{"compound": "FTl", "space_group": "P4/nmm", "observed": "volume = 21.91 Å³/atom (diffraction)", "method": "rVV10", "volume [Å³/atom]": 21.5}
{"compound": "Ca6S2Se3", "space_group": "C2/m", "method": "hybrid DFT (HSE06)", "volume [Å³/atom]": 26.9}
{"compound": "CdSe2Sn2Te", "space_group": "P3m1", "method": "DFT-PBEsol", "volume [Å³/atom]": 26.5}
{"compound": "RbNa2P", "space_group": "Pmmn", "method": "PET-OMAD-S (machine-learned potential)", "volume [Å³/atom]": 29.4}
{"compound": "Au2BeBrI3", "space_group": "Cm", "method": "DFT-PBEsol", "volume [Å³/atom]": 31.6}
{"compound": "B11 AgTi", "space_group": "P4/nmm", "system": "+0.8% uniaxial strain along [110]", "observed": "unstrained AgTi (P4/mmm): volume = 17.17 Å³/atom (diffraction)", "method": "DFT (r2SCAN)", "volume [Å³/atom]": 17.2}
{"compound": "Heusler Co2GaMn", "space_group": "Fm-3m", "method": "r2SCAN+rVV10", "volume [Å³/atom]": 11.3}
{"compound": "Al2B2O7Sr", "space_group": "R32", "observed": "volume = 13.84 Å³/atom (diffraction)", "method": "MACE-MPA-0 (machine-learned potential)", "volume [Å³/atom]": 14.3}
{"compound": "BaCdCu2Hg", "space_group": "F222", "method": "PET-MAD-S 1.6 (machine-learned potential)", "volume [Å³/atom]": 22.9}
{"compound": "Cr5Ta3", "space_group": "P4/mmm", "method": "AM05", "volume [Å³/atom]": 13.6}
{"compound": "BaN3V", "space_group": "Cmcm", "system": "at 8 GPa", "method": "hybrid DFT (HSE06)", "volume [Å³/atom]": 14.4}
{"compound": "HK3Te", "space_group": "Pm-3m", "method": "WC", "volume [Å³/atom]": 29.4}
{"compound": "La2ScZn", "space_group": "P4mm", "method": "vdW-DF", "volume [Å³/atom]": 29.2}
{"compound": "Cd3HgTe4", "space_group": "R3m", "system": "at 0.5 GPa", "method": "DFT-PBEsol", "volume [Å³/atom]": 33.8}
{"compound": "Ga2NSb", "space_group": "Pmc2_1", "system": "+1.2% uniaxial strain along [100]", "method": "HISS", "volume [Å³/atom]": 18.4}
{"compound": "O3SiZn", "space_group": "R3c", "observed": "O3SiZn (C2/c): volume = 11.05 Å³/atom (diffraction)", "method": "MACE-MPA-0+D3(BJ) (machine-learned potential)", "volume [Å³/atom]": 8.6}
{"compound": "AlAuV", "space_group": "Cmcm", "method": "MACE-MPA-0 (machine-learned potential)", "volume [Å³/atom]": 15.2}
{"compound": "BeSe4Zn3", "space_group": "P-43m", "method": "MACE-MPA-0+D3(BJ) (machine-learned potential)", "volume [Å³/atom]": 21.2}
{"compound": "C2GeSZr4", "space_group": "P-6m2", "method": "DFT (LDA)", "volume [Å³/atom]": 15.4}
{"compound": "hexagonal OZr", "space_group": "P-62m", "observed": "OZr (Fm-3m): volume = 12.33 Å³/atom (diffraction)", "method": "r2SCAN-L", "volume [Å³/atom]": 12.9}
{"compound": "Ga2LaSr", "space_group": "Amm2", "method": "DFT-PBEsol", "volume [Å³/atom]": 28.2}
{"compound": "AgPtY2", "space_group": "P4/mmm", "method": "DFT (r2SCAN)", "volume [Å³/atom]": 22.4}
{"compound": "BiCuIn2Se2", "space_group": "I-4m2", "method": "DFT (r2SCAN)", "volume [Å³/atom]": 28.9}
{"compound": "TiNbVW", "space_group": "F-43m", "system": "-0.75% biaxial strain in the (001) plane", "method": "r2SCAN+rVV10", "volume [Å³/atom]": 15.7}